Ca16Si14BAsN32 (P2, monoclinic)
functional: DFT-r2SCAN
cell volume per atom: 11.9 Å3/atom

Y2CS (C2/m, monoclinic)
functional: DFT-HSE06
cell volume per atom: 20.3 Å3/atom

Cu2ZnSiTeS3 (Cm, monoclinic)
functional: DFT-r2SCAN
cell volume per atom: 19.8 Å3/atom

TlSe (R-3m)
functional: rev-vdW-DF2
cell volume per atom: 32.0 Å3/atom
measured: TlSe (I4/mcm): volume = 28.02 Å³/atom (diffraction)

ZrW2N4 (P-31m, trigonal)
functional: DFT-r2SCAN
cell volume per atom: 11.4 Å3/atom

BeCdAs4 (Pc, monoclinic)
functional: r2SCAN+rVV10
cell volume per atom: 22.8 Å3/atom

Rh3Sn2Bi (P-62m, hexagonal)
functional: DFT-r2SCAN
cell volume per atom: 20.3 Å3/atom

Ti6CuAg2 (I4/mmm, tetragonal)
functional: DFT-r2SCAN
cell volume per atom: 16.5 Å3/atom

ZnPt2Te2 (R-3m, rhombohedral)
functional: r2SCAN+rVV10
cell volume per atom: 20.4 Å3/atom

Y2WO6 (P2/c, monoclinic)
functional: DFT-r2SCAN
cell volume per atom: 12.4 Å3/atom
measured: Y2WO6 (P212121): volume = 12.98 Å³/atom (diffraction)

NaNbS2 (P63/mmc)
functional: r2SCAN+rVV10
cell volume per atom: 17.7 Å3/atom
measured: volume = 17.81 Å³/atom (diffraction)

NaPb2ReO6 (Pa-3, cubic)
functional: DFT-r2SCAN
cell volume per atom: 14.6 Å3/atom

HgTe6 (C2, monoclinic)
functional: DFT-r2SCAN
cell volume per atom: 35.1 Å3/atom

Mg2Cd3Se5 (I-4m2, tetragonal)
functional: r2SCAN+rVV10
cell volume per atom: 27.4 Å3/atom

Co5Si9P (R3m, rhombohedral)
functional: DFT-r2SCAN
cell volume per atom: 12.5 Å3/atom

K20NaGe5O4 (F-43m, cubic)
functional: DFT-r2SCAN
cell volume per atom: 41.1 Å3/atom